* TaNbO5 in P21/m, -2.4% uniaxial deformation along [010]: HSE06@PBE calculated band gap 4.1 eV
* wurtzite indium monophosphide in P63mc: revPBE directionally averaged hole effective mass (harmonic mean) 0.114 m₀ [experiment: InP (P63mc): hole mass 0.81 m_e (nanostructure, along c, magneto-photoluminescence up to 29 T)]
* Pb2SSe in P4/mmm: DFT-LDA modulus of rigidity (Hill average) 33.05 GPa, E_Hill 84.05 GPa, single-crystal elastic constant C11 104.2 GPa, single-crystal elastic constant C12 66.22 GPa, single-crystal elastic constant C13 13.76 GPa, single-crystal elastic constant C33 156.2 GPa
* ZrVC2 in P4/mmm: PET-OMAD-S (machine-learned potential) volume 11 Å^3/atom
* Gd2MnAlO6 in R-3, at p = 4 GPa: DFT (PBE) volume strain ε_V -2.156 %
* Mg4GeSiO8 in P3m1: MACE-MPA-0 (machine-learned potential) bulk modulus B_0 107 GPa
* SrCl2 in Pnnm, on the lattice of CaCl2: r2SCAN meta-GGA minimum optical phonon frequency ω_min at the Γ point (imaginary modes negative) -25.08 cm⁻¹
* tausonite (strontium titanium trioxide), starting symmetry: Pmmm: DFT (PBE) relative energy E_rel (reference: Pm-3m structure) 0.04 meV/atom
* cubic barium zirconium oxide in Pm-3m: r2SCAN meta-GGA ρ_calc 6.171 g/cm^3, average nearest-neighbor distance ⟨d_NN⟩ 2.277 Å, a-axis lattice constant 4.206 Å, average distance from the Ba site to its 12 nearest neighbors 2.974 Å [experiment: density 6.23 g/cm³ (cubic perovskite, theoretical density), a = 4.185 Å (cubic)]
* NbAl in Cmmm: PET-OMat-S (machine-learned potential) modulus of rigidity (Hill average) 69.24 GPa, E_Hill 179.5 GPa, ν_H 0.296, longitudinal wave velocity of the polycrystalline aggregate 6.379 km s⁻¹, v_t (polycrystal) 3.434 km s⁻¹, Θ_D (elastic) 444.3 K
* Ba6EuF12Cl2 in P-6: PBE+U volume 20 Å^3/atom
* Na2O in Pn-3m: PET-OMat-S (machine-learned potential) (remark: without LO-TO splitting) top zone-centre optical mode 418 cm⁻¹
* Pb2SbNbO6 in Pmm2: rVV10 (remark: doubtful) directionally averaged hole effective mass (harmonic mean) 1.623 m₀
* cubic lanthanum titanium trioxide: DFT (PBEsol) volume 12 Å^3/atom [experiment: volume 12.05 Å³/atom (diffraction)]
* GaAlO3 in R3c: r2SCAN meta-GGA calculated minimum vertical band gap 4.797 eV [experiment: GaAlO3 (alloy, R-3c): band gap 6.45 eV (film, XPS energy-loss onset)]
* Sn2Si4C3Ge3 in P3m1, +0.8% uniaxial deformation along [1-100]: rev-vdW-DF2 a-axis lattice constant 3.403 Å, c 21.17 Å, ρ_calc 4.746 g/cm^3, average nearest-neighbor distance ⟨d_NN⟩ 2.133 Å, shortest bond length from Sn to its first coordination sphere 2.100 Å, longest Sn–X distance (X = first-shell neighbor) 2.280 Å